We ran PBEsol on TiNbC2 (space group Pmmn, #59) and found that its bulk modulus is 295 GPa.
Experiment gives CuBS2 (I-42d) an optical gap of 3.61 eV (at an unstated temperature, by diffuse reflectance, on a powder). When CuBS2 (space group P21, #4) is calculated with GW (G0W0 from HSE06), the calculated smallest direct gap is 1.906 eV.
When HfSn2GeN4 (space group Cm, #8) is calculated with SevenNet-0 (machine-learned potential), the lowest optical phonon at the zone centre (negative if imaginary) is 61.74 cm⁻¹.
We ran MACE-MPA-0 (machine-learned potential) on NiMn2Pt6Fe3 (space group C2/m, #12) (remark: not the ground state) and found that its energy of formation is -0.3 eV per atom.
We ran PET-MAD-S 1.6 (machine-learned potential) on ZnScAsO (space group P4/nmm, #129) and found that its elastic constant C44 is 4.01 GPa and its Poisson's ratio (Hill average) is 0.380.
When Ga4Se3S2 (space group C2/m) is calculated with MACE-MPA-0 (machine-learned potential), the lowest optical phonon at the zone centre (negative if imaginary) is 37.74 cm⁻¹.
When LuLaO3 (space group Pnma, #62) (-2% uniaxial strain along [100]) is calculated with PBEsol, the volume is 14 Å³ per atom.
In the lab, unstrained InAgO2 (α, delafossite, R-3m) shows a band gap of 1.92 eV. When delafossite InAgO2 (-2% uniaxial strain along [11-20]) is calculated with rSCAN, the calculated band gap is 0.7 eV.
We ran PBEsol on VZr2Ti (space group F-43m, #216) and found that its volume is 18 Å³ per atom.
When Cs5HBr3F (space group Cm) is calculated with HSE06, the calculated band gap is 4.1 eV.
When GaSc3O (space group Pm-3m, #221) (on the lattice of Sc3FeO) is calculated with PBEsol, the density of states within about 0.2 eV of the Fermi level is 0.560 states/eV per atom.
We ran r2SCAN on pyrite-type ZnO2 (-1.5% biaxial strain in the (001) plane) and found that its static permittivity is 10.
We ran PBEsol on Cd3SnTe4 (space group I-42m) and found that its energy of formation is -0.2 eV per atom.
We ran SevenNet-0+D3(BJ) (machine-learned potential) on PtSiS (space group Pca21, #29) and found that its bulk modulus is 167 GPa.
We ran PBEsol on Bi2PdSrO6 (space group R3, #146) (remark: doubtful: the cell is unstable against strain in DFT) and found that its elastic constant C11 is 146.9 GPa, its elastic constant C12 is 135.1 GPa, its elastic constant C13 is 76.31 GPa, its elastic constant C33 is 107.5 GPa and its elastic constant C44 is 37.86 GPa.
We ran HSE06 on In6AlN7 (space group I-4m2) and found that its calculated band gap is 0.9 eV.
We ran HISS on TlGeI3 (space group R-3, #148) and found that its mean electron mass is 0.71 electron masses.
We ran SevenNet-l3i5+D3(BJ) (machine-learned potential) on F (space group R-3m, #166) (at 4 GPa) and found that its volume is 10 Å³ per atom.
We ran PET-MAD-S 1.6 (machine-learned potential) on TiCu3LiSe4 (space group P-43m, #215) and found that its lowest optical phonon at the zone centre (negative if imaginary) is 69.27 cm⁻¹.
When GaN (+2% biaxial strain in the (11-20) plane) is calculated with PET-MAD-S 1.6 (machine-learned potential), the energy relative to the unstrained cell is 10.95 meV/atom and the mean in-plane stress, positive in tension is 7.562 GPa.
We ran PBEsol on Al4GaInP6 (space group P3m1, #156) (-1% biaxial strain in the (0001) plane) and found that its volume is 21 Å³ per atom.
When PbSnSeS (space group C2/m) is calculated with r2SCAN, the highest zone-centre vibration of the computed cell is 198.1 cm⁻¹.
We ran MS2 on Pb2Cl5F (space group I4mm, #107) (remark: doubtful: it includes the strain energy of another functional's geometry) and found that its energy of mixing from PbF3 and PbCl3 in the Fm-3m structure is -9.435 meV/atom.
When RuLaSrBaO6 (space group R3, #146) is calculated with GAM (remark: not the ground state), the energy of formation is -2.1 eV per atom.